r2SCAN+D3(BJ) gives Sr₂TeI₂ (R3̄m) a hole mass (harmonic mean over directions) of 0.684 m_e, a shear modulus (Hill average) of 9.23 GPa, a Young's modulus (Hill average) of 23.29 GPa, an elastic constant C11 of 37.15 GPa and an elastic constant C12 of 10.03 GPa.
PET-OMat-S (machine-learned potential) predicts that Al3In3Sb4As2 (P3m1) has a formation energy of -0.16 eV/atom.
DFT (LDA) gives ZrNiGe₄ (P4/mmm) (biaxial ε∥ = +2%, (001) plane) a density of states within about 0.2 eV of the Fermi level of 0.445 states/eV per atom.
r2SCAN+rVV10 predicts that Co₃Pt₂Fe₃ (R3̄m) (remark: doubtful: it includes the strain energy of another functional's geometry) has a formation energy of -0.11 eV/atom.
DFT (r2SCAN) gives Nb₃VO₈ (Pmmm) a formation energy of -2.81 eV/atom.
DFT (r2SCAN) gives TiRuSi (Pnma) (biaxial ε∥ = -4.5%, (001) plane) a volume of 13.9 Å³/atom. As measured, unstrained TiRuSi (Ima2) has a volume of 14.16 Å³/atom (diffraction).
r2SCAN+D3(BJ) gives CuIrI₆ (C2/m) a density of states within about 0.2 eV of the Fermi level of 0.690 states/eV per atom.
vdW-DF-cx predicts that Rb4F3Br (Pmmm) (remark: doubtful) has a hole mass (harmonic mean over directions) of 1.642 m_e.
TPSS gives Ni2CuIn (P4/mmm) (remark: doubtful: it includes the strain energy of another functional's geometry) a formation energy of -0.08 eV/atom.
DFT (PBEsol) predicts that Cd₂ZnS₂Se (P3m1) has a hole mass (harmonic mean over directions) of 0.252 m_e.
rVV10 predicts that Al₃InS₄F₄ (P3m1) has a computed band gap of 2.83 eV.
r2SCAN+rVV10 predicts that HfPd8 (I4/mmm) has a density of states within about 0.2 eV of the Fermi level of 0.861 states/eV per atom.
DFT (PBEsol) predicts that VSiO₂ (R3̄m) has a volume of 9.5 Å³/atom.
MACE-MPA-0 (machine-learned potential) gives CeCuCd (P6̄2m) (remark: doubtful: it relaxed to a cell whose proportions differ from the given one's by over 8%) a volume of 22.3 Å³/atom.
DFT (PBEsol) predicts that MgRhF₆ (P3̄) (remark: doubtful) has a volume of 12.4 Å³/atom.
hybrid DFT (HSE06) predicts that In₂Ga₃P₄As (Cm) (-2% [100] uniaxial strain) has a longest distance from Ga to its first shell of neighbours of 2.440 Å and a mean transverse strain of 0.462 %.